ZnO (space group P3m1), (0001) in-plane biaxial strain of -2.4% / LDA / computed smallest direct gap 0.605 eV [experiment: unstrained ZnO (wurtzite, P63mc): band gap 3.2 eV]
Hf2GeN4 (space group P-3m1) / TPSS / volume 13.8 Å³ per atom
CaO (space group F-43m) / r2SCAN / formation energy -2.97 eV per atom [experiment: CaO (rock-salt, Fm-3m): formation enthalpy -151.9 kcal/mol (298 K)]
Nb2TaMo (space group Cmm2) / PBEsol / resistivity at 300 K 11.7 μΩ cm
BaSrScSbO6 (space group Cm) / r2SCAN / formation energy -2.95 eV per atom
Ca2HgO3 (space group R-3m) / MACE-MPA-0 (machine-learned potential) (remark: without LO-TO splitting) / highest zone-center phonon frequency 684 cm⁻¹
SrPbCu2P2 (space group P-3m1) / PBEsol / bulk modulus 79 GPa
TiCu2Ir (space group Pmm2) / TM / density of states within about 0.2 eV of the Fermi level 0.542 states/eV per atom / mean Fermi velocity 3.482 10⁵ m/s
MgTl2SiSe4 (space group I-42m), (001) in-plane biaxial strain of +2% / PBEsol / computed smallest direct gap 0.570 eV
Cr2Co (space group Fd-3m), (111) in-plane biaxial strain of -0.5% / HSE06 / energy relative to the unstrained cell 0.941 meV/atom / mean in-plane stress, positive in tension -2.683 GPa
Sc3AgIn2 (space group P4/mmm) / PET-OMat-S (machine-learned potential) / bulk modulus 69 GPa
Ti3WN2 (space group Imm2) / mBEEF (remark: doubtful: the average over energy may be far from the value at the Fermi level itself, and can even change the other way) / density of states within about 0.2 eV of the Fermi level 0.652 states/eV per atom
Sr3SeTe2 (space group P-3m1) / TASK / mean electron effective mass 0.38 electron masses
KAg3ZrSe4 (space group P-43m) / PET-OMat-S (machine-learned potential) / volume 31.0 Å³ per atom
BeTe (space group F-43m), under +2.25% shear between [110] and [001] / HSE06 / computed smallest direct gap 4.237 eV [experiment: unstrained BeTe (zinc blende, F-43m): smallest direct gap 4.1 eV (300 K, optical reflection)]
2H-WS2 / r2SCAN+rVV10 / volume 18.1 Å³ per atom [experiment: volume 17.68 Å³/atom (diffraction)]
NiCu2Sn4 (space group C2/m), +2% axial strain in the [001] direction / r2SCAN / lattice constant a 12.33 Å / lattice constant b 4.110 Å / lattice constant c 5.470 Å / density 8.225 g/cm³ / mean distance to the nearest neighbour 2.591 Å / shortest distance from Ni to its first shell of neighbours 2.548 Å
L11 PtCu, (11-20) in-plane biaxial strain of +4.5% / PET-OMAD-S (machine-learned potential) (remark: without LO-TO splitting) / highest zone-center phonon frequency 192 cm⁻¹
TaPd (space group P4/mmm) / r2SCAN / formation energy -0.28 eV per atom
Ga2AlP2Bi (space group I-4m2) / GW (G0W0@r2SCAN) / computed smallest direct gap 0.696 eV
ordered MgS0.5Se0.5 (space group P-4m2), constrained to the Pt2SSe lattice / MN12-SX / computed band gap 0.66 eV
Ag2SnS2Te (space group Cmc21) / PBEsol / volume 26.2 Å³ per atom
Co2CuAl (space group Fm-3m), constrained to the Rh2CuAl lattice / PBEsol+DMFT / largest lasting moment of a d shell in the paramagnet 0.632 μB / largest instantaneous moment of a d shell 1.521 μB / mass enhancement of the quasiparticles 2.107
YBO2Se (space group Cmc21) / SevenNet-l3i5 (machine-learned potential) / shear modulus (Hill average) 18.98 GPa / Young's modulus (Hill average) 50.31 GPa / Poisson's ratio (Hill average) 0.325 / longitudinal speed of sound in a polycrystal 4.587 km/s / transverse speed of sound in a polycrystal 2.335 km/s / elastic Debye temperature 286.5 K
Cs2CdSnBr6 (space group Fm-3m), on the lattice of Cs2CdSnCl6 / r2SCAN / computed band gap 1.11 eV
Hg3S2Te (space group P63mc) / PBEsol / volume 28.2 Å³ per atom
Cd5Cu (space group Pmmm), on the lattice of Ag5Cu / SG4 / computed band gap 0.00 eV
FrK3F4 (space group Cmmm) / r2SCAN / lowest optical phonon at the zone centre (negative if imaginary) 51.37 cm⁻¹
PdCu4 (space group I4/m), +1.5% axial strain in the [001] direction / MACE-MPA-0 (machine-learned potential) / volume 12.8 Å³ per atom [experiment: unstrained PdCu4 (P42/m): volume 12.44 Å³/atom (diffraction)]
KAg2Cl3 (space group Immm) / PBEsol / volume 24.7 Å³ per atom
Ca2Hf3O8 (space group C2/m), under +2.25% shear between [100] and [010] / PBEsol / static dielectric constant 15.5
Nb7MoC4 (space group P3m1) / PBEsol / computed band gap 0.00 eV